DFT results

Formula & Symmetry & System & experiment & Functional & Remark & Result \\
\hline
GeSb$_{2}$Se$_{2}$Te$_{2}$ & - & 2D form, strained +1.2% along both in-plane axes & - & PBE & doubtful & electron affinity 4.17 eV \\
NbAlC$_{2}$ & P6$_{3}$mc & - & - & r2SCAN & doubtful & harmonic average of the effective mass of holes over crystal directions 0.803 mₑ \\
TaTi$_{2}$LaO$_{8}$ & I$\bar{4}$m2 & - & - & PBE & - & formation energy from the elements -2.99 eV per atom \\
ZrMoPd6 & Pmm2 & - & - & SevenNet-l3i5 (machine-learned potential) & - & minimum optical phonon frequency ω$_{min}$ at the Γ point (imaginary modes negative) 71.94 cm^-1 \\
SnTiBa$_{2}$O$_{6}$ & P4/mmm & - & - & PBE & - & theoretical band-gap energy 1.65 eV \\
Co$_{3}$RuSi$_{8}$ & C2/m & - & - & GFN1-xTB (tight binding) & - & shear modulus (VRH average) 32.69 GPa; aggregate Young's modulus Y (VRH) 91.88 GPa; Poisson's ratio (Hill) 0.405; longitudinal wave speed c$_{L}$ in a polycrystal 6.515 km s⁻¹; S-wave velocity of the polycrystalline material 2.599 km s⁻¹; Debye temperature (elastic) 360.6 K \\
Sb$_{2}$Te$_{3}$ (antimony telluride) & - & 2D form, strained +1.5% along both in-plane axes & - & PBEsol+D3(BJ) & - & electron affinity 4.54 eV \\
SnGe$_{4}$Te$_{5}$ & Cm & +1.2% axial strain in the [100] direction & - & LDA & - & strain-induced change in total energy 0.607 meV per atom; σ (uniaxial, tension positive) 0.581 GPa \\
MoTiSnTe$_{6}$ & Cm & +1% (001) biaxial strain & - & rev-vdW-DF2 & - & a 14.85 Å; b-axis lattice constant 3.769 Å; c-axis length 9.208 Å; volumetric mass density 6.810 g/cm^3; mean nearest-neighbour distance 2.782 Å; shortest Sn–X distance (X in the first shell) 2.959 Å \\
VWZr$_{2}$O$_{8}$ & Cmmm & - & - & r2SCAN & - & magnetic moment per atom 0.25 μB per atom \\
GaAl2As3 & I-4m2 & - & - & PBEsol & - & harmonic average of the effective mass of holes over crystal directions 0.180 mₑ; shear modulus (VRH average) 40.59 GPa; aggregate Young's modulus Y (VRH) 102.4 GPa; Poisson's ratio (Hill) 0.261; empirically estimated Vickers hardness 6.129 GPa \\
AlCuRu$_{2}$ & Pmn2$_{1}$ & +3% (001) biaxial strain & - & PBEsol & - & a 4.454 Å; b-axis lattice constant 4.690 Å; c-axis length 5.162 Å; volumetric mass density 9.015 g/cm^3; mean nearest-neighbour distance 2.570 Å; shortest Cu–X distance (X in the first shell) 2.567 Å \\
AlIn$_{7}$N$_{7}$As & Pm & - & - & PBEsol & - & formation energy from the elements -0.08 eV per atom \\
HfTiO4 & P-421m & - & - & SevenNet-0 (machine-learned potential) & - & average volume per atom 11.7 A^3/atom \\
2H-silicon carbide & P6$_{3}$mc & +2% (11$\bar{2}$0) biaxial strain & unstrained SiC (3-layer polytype, F-43m): highest zone-centre phonon 795 cm⁻¹ (Raman) & MACE-MPA-0 (machine-learned potential) & without LO-TO splitting & highest Γ-point phonon frequency 792 cm^-1 \\
MnFe2Ni9 & P-3m1 & - & - & PET-OMat-S (machine-learned potential) & - & second-order elastic constant C$_{44}$ 81.10 GPa \\
AgKH$_{2}$O$_{2}$ & Pm & - & - & PBE & - & mean distance d$_{avg}$ of the 7 nearest atoms from the K site 2.736 Å \\
ZrS2 & - & sheet & - & MS2 & - & electron affinity 5.23 eV \\
TiRuPt2Si8 & Cmmm & at 12 GPa & - & r2SCAN & - & theoretical band-gap energy 0.00 eV \\
Ti3C2Si & P63/mmc & +1.5% biaxial strain in the (11-20) plane & unstrained Ti3C2Si (P63/mmc): band gap 0 eV (a metal, no gap) & PBE & - & theoretical band-gap energy 0.00 eV \\
Sc$_{5}$GaN$_{6}$ & P$\bar{6}$m2 & - & - & PET-OMat-S+D3(BJ) (machine-learned potential) & - & formation energy from the elements -1.68 eV per atom \\
Pd6GeSi2 & P-6 & -2.25% uniaxial strain along [0001] & - & PET-MAD-S 1.6 (machine-learned potential) & - & average volume per atom 14.4 A^3/atom \\
Ti$_{3}$HfO$_{8}$ & C2/m & applied [001]–[010] shear of +2.4% & - & HSE06 & - & theoretical smallest direct gap 3.405 eV \\
Zr$_{3}$Hf$_{2}$N$_{5}$ & R$\bar{3}$m & - & - & PET-OMAD-S (machine-learned potential) & - & second-order elastic constant C$_{44}$ 189.1 GPa; Poisson's ratio (Hill) 0.262; longitudinal wave speed c$_{L}$ in a polycrystal 6.635 km s⁻¹; S-wave velocity of the polycrystalline material 3.767 km s⁻¹; Debye temperature (elastic) 550.6 K \\